DFT results

r2SCAN gives Ti$_3$B$_4$O$_6$N$_4$ (P312) a crystallographic density D$_x$ of 3.00 g/cm3, an energy above the convex hull of competing phases of 103 meV/atom and an E$_{coh}$ of 6.70 eV/atom.
HSE06 gives GeS (germanium monosulfide) (P31c) a computed E$_g$^dir of 0.87 eV. Experimentally, GeS (Pnma) has a smallest direct gap of 1.59 eV (single crystal, 295 K, photoreflectance).
r2SCAN predicts that K$_6$TaNb$_5$O$_{18}$ (Pmm2) has a mean atomic volume of 13 Å3/atom.
r2SCAN+rVV10 gives GdCuHg$_6$Zn$_8$Se$_8$S$_8$ (Cm) a shear elastic modulus of 18 GPa and a modulus of elasticity of 49 GPa.
the study of doping limits (r2SCAN+rVV10, against HSE06's band edges) predicts that Cs2PtSe2 (Immm) has a p-type pinning energy relative to the VBM of -2.26 eV, an n-type doping limit below the CBM of 0.29 eV and a higher of the two doping limits, each measured into the gap from its band edge of 0.29 eV.
learned potential, on a structure that it relaxed and DFT didn't predicts that the (0001) surface of Ti16N17 (P-6m2) has a H adsorption energy from a machine-learned potential (geometry optimized with that potential, not DFT) of -1.37 eV.
r2SCAN gives YGeO (P4/nmm) a crystallographic density D$_x$ of 5.31 g/cm3, an energy above the convex hull of competing phases of 52 meV/atom, an E$_{coh}$ of 5.94 eV/atom and an electronic DOS g(E$_F$) of 0.19 per eV per atom.
r2SCAN+U gives V$_5$O$_{12}$ (P$\bar{1}$) a heat of formation of -2.3 eV/atom.